GFN1-xTB (tight binding) predicts that 10H-carborundum in P3m1, no. 156 (uniaxial [0001] strain of +1%, laterally clamped) has an E_strain of 1.567 meV/atom and a tension-positive uniaxial stress of 4.410 GPa. r²SCAN gives La2Al in P4/mmm, no. 123 a formation enthalpy of -0.24 eV per atom. r²SCAN gives ordered MgS0.2Se0.8 in I4/mmm, no. 139 ((001) biaxial strain, ε = +0.75%) an out-of-plane strain ε⊥ for the (001) orientation of -0.440 %. GGA-PBEsol predicts that Rb2PdH2 in I4/mmm has a formation enthalpy of -0.23 eV per atom. SevenNet-0+D3(BJ) (machine-learned potential) gives CdHOBr in P6_3mc, no. 186 an average volume per atom of 16.5 Å³/atom. HSE predicts that GaLa2Si2 in P4/mbm, no. 127 has a calculated band gap of 0.00 eV. GGA-PBEsol predicts that YNi2B2C (yttrium nickel borocarbide) in I4/mmm, no. 139 ((100) biaxial strain, ε = +1.2%) has an electron-phonon coupling constant λ of 0.676 and an electron mean free path λ (300 K) of 3.890 nm. HSE predicts that wurtzite zinc telluride ((10-10) biaxial strain, ε = -0.75%) has a calculated band gap of 2.30 eV. Experiment gives ZnTe (P63mc) a band gap of 2.3 eV (nanostructure, micro-photoluminescence of single nanowires at room temperature). GGA-PBEsol predicts that CaC2-type barium dioxide (+3% shear, axes [001] and [110]) has a calculated band gap of 2.10 eV. r²SCAN predicts that rhombohedral lanthanum gallium oxide in R-3c, no. 167 (under uniaxial strain of -3% in the [0001] direction) has a lattice constant a of 5.580 Å, a c-axis lattice parameter of 12.96 Å, a theoretical density of 7.319 g/cm^3, a nearest-neighbor distance averaged over all atoms of 2.064 Å, a minimum first-shell distance around Ga of 1.973 Å and a largest Ga–ligand distance in the first coordination shell of 1.973 Å. In experiments on unstrained LaGaO3 (high-temperature, LaAlO3 type, R-3c), a = 5.579, c = 13.54 Å (high-temperature phase, hexagonal axes). In experiments on unstrained LaGaO3 (perovskite, Pnma), the density is 7.208 g/cm³ (from unit-cell volume). r²SCAN predicts that AuPd2 in I4/mmm, no. 139 has an average volume per atom of 15.8 Å³/atom. LDA gives PdPtNi8 in P4/m (remark: doubtful: it includes the strain energy of another functional's geometry) a formation enthalpy of 0.02 eV per atom. r²SCAN predicts that PtMo3Nb3Ta in Pmmm, no. 47 has an average volume per atom of 16.7 Å³/atom. revTPSS gives Hf3N in P6_322, no. 182 a DOS within ~0.2 eV of EF of 0.392 states/eV per atom. GGA-PBEsol gives Pt7Mn in I4/mmm, no. 139 a DOS within ~0.4 eV of EF of 1.084 states/eV per atom and a maximum site-projected spin moment of 3.918 Bohr magnetons. GGA-PBEsol gives SnSrK2Te4 in I-42m, no. 121 (under uniaxial strain of -0.75% in the [100] direction) (remark: without LO-TO splitting) a highest phonon wavenumber at q = 0 (without LO–TO splitting) of 175 cm^-1.